Computed values

orthorhombic ordered Hf0.125Zr0.875 (No. 71) / r²SCAN, at 300 K with vibrations / vibrationally corrected r²SCAN volume at 300 K: 23.24 Å3/atom
pyrochlore lutetium stannate / r²SCAN, at 300 K with vibrations / vibrationally corrected r²SCAN volume at 300 K: 12.57 Å3/atom
Bi3Al5O12 (Ia-3d) / r²SCAN, at 300 K with vibrations / vibrationally corrected r²SCAN volume at 300 K: 11.71 Å3/atom
orthorhombic Al2ZnGeN4 (No. 31) / r²SCAN+rVV10, at 300 K with vibrations / vibrationally corrected r²SCAN volume at 300 K: 10.92 Å3/atom
tetragonal MnGa2Se4 (manganese gallium selenide) (No. 121) / r²SCAN, at 300 K with vibrations / vibrationally corrected r²SCAN volume at 300 K: 25.16 Å3/atom; vs measured: MnGa2Se4 (I-4): volume 24.76 Å³/atom (diffraction)
chalcopyrite SnMgP2 / r²SCAN, at 300 K with vibrations / vibrationally corrected r²SCAN volume at 300 K: 25.18 Å3/atom
cubic Ir3Ge7 (No. 229) / r²SCAN, at 300 K with vibrations / vibrationally corrected r²SCAN volume at 300 K: 16.64 Å3/atom
orthorhombic Cu2Y (No. 74) / r²SCAN, at 300 K with vibrations / vibrationally corrected r²SCAN volume at 300 K: 17.92 Å3/atom; vs measured: volume 18.07 Å³/atom (diffraction)
orthorhombic MgCu2SiSe4 (No. 31) / r²SCAN, at 300 K with vibrations / vibrationally corrected r²SCAN volume at 300 K: 22.20 Å3/atom; vs measured: volume 21.98 Å³/atom (293 K, diffraction)
L11 NiCu (R-3m) / r²SCAN, at 300 K with vibrations / vibrationally corrected r²SCAN volume at 300 K: 11.02 Å3/atom
rock-salt zirconium nitride (No. 225) / r²SCAN, at 300 K with vibrations / vibrationally corrected r²SCAN volume at 300 K: 12.17 Å3/atom; vs measured: volume 11.99 Å³/atom (diffraction)
orthorhombic Sr2GeN2 (No. 64) / r²SCAN, at 300 K with vibrations / vibrationally corrected r²SCAN volume at 300 K: 19.08 Å3/atom; vs measured: Sr2GeN2 (P42/mbc): volume 18.74 Å³/atom (diffraction)
monoclinic Zn2Ba2Sb3 (No. 12) / r²SCAN+rVV10, at 300 K with vibrations / vibrationally corrected r²SCAN volume at 300 K: 31.73 Å3/atom
orthorhombic Pd2As (No. 36) / r²SCAN, at 300 K with vibrations / vibrationally corrected r²SCAN volume at 300 K: 15.75 Å3/atom; vs measured: volume 14.98 Å³/atom (diffraction)
monoclinic AlCuTeSe (No. 9) / r²SCAN+rVV10, at 300 K with vibrations / vibrationally corrected r²SCAN volume at 300 K: 24.29 Å3/atom
trigonal CuNi7Co4 (No. 164) / r²SCAN, at 300 K with vibrations / vibrationally corrected r²SCAN volume at 300 K: 10.77 Å3/atom
orthorhombic CuGeAsTe (No. 29) / r²SCAN+rVV10, at 300 K with vibrations / vibrationally corrected r²SCAN volume at 300 K: 24.18 Å3/atom
cubic PbY3C (No. 221) / r²SCAN, at 300 K with vibrations / vibrationally corrected r²SCAN volume at 300 K: 23.88 Å3/atom
rhombohedral AlScB3 (No. 166) / r²SCAN, at 300 K with vibrations / vibrationally corrected r²SCAN volume at 300 K: 10.37 Å3/atom
cubic CoTcZr2 (No. 225) / r²SCAN, at 300 K with vibrations / vibrationally corrected r²SCAN volume at 300 K: 17.20 Å3/atom
rhombohedral ZnHf4C2N (No. 166) / r²SCAN, at 300 K with vibrations / vibrationally corrected r²SCAN volume at 300 K: 14.06 Å3/atom
G-phase Co16Zr6Ge7 / r²SCAN, at 300 K with vibrations / vibrationally corrected r²SCAN volume at 300 K: 13.51 Å3/atom
orthorhombic CuIr2Sm2 (No. 71) / r²SCAN, at 300 K with vibrations / vibrationally corrected r²SCAN volume at 300 K: 20.34 Å3/atom
hexagonal GaHf4C3 (No. 194) / r²SCAN, at 300 K with vibrations / vibrationally corrected r²SCAN volume at 300 K: 14.49 Å3/atom
alpha-zinc orthovanadate / r²SCAN, at 300 K with vibrations / vibrationally corrected r²SCAN volume at 300 K: 11.22 Å3/atom
cubic Ni3Hf3Sb4 (No. 220) / r²SCAN, at 300 K with vibrations / vibrationally corrected r²SCAN volume at 300 K: 18.69 Å3/atom
LaHf3N4 (R-3m) / r²SCAN, at 300 K with vibrations / vibrationally corrected r²SCAN volume at 300 K: 13.04 Å3/atom
triclinic Li2Rb2SiO4 (No. 2) / r²SCAN, at 300 K with vibrations / vibrationally corrected r²SCAN volume at 300 K: 14.57 Å3/atom
tetragonal Cu2AgPSe4 (No. 121) / r²SCAN, at 300 K with vibrations / vibrationally corrected r²SCAN volume at 300 K: 21.99 Å3/atom
PbCr4S8 (F-43m) / r²SCAN, at 300 K with vibrations / vibrationally corrected r²SCAN volume at 300 K: 20.79 Å3/atom
rhombohedral Cr3Zn3O8 (No. 166) / r²SCAN, at 300 K with vibrations / vibrationally corrected r²SCAN volume at 300 K: 10.44 Å3/atom
tetragonal ZrHf2Ge2 (No. 127) / r²SCAN, at 300 K with vibrations / vibrationally corrected r²SCAN volume at 300 K: 19.15 Å3/atom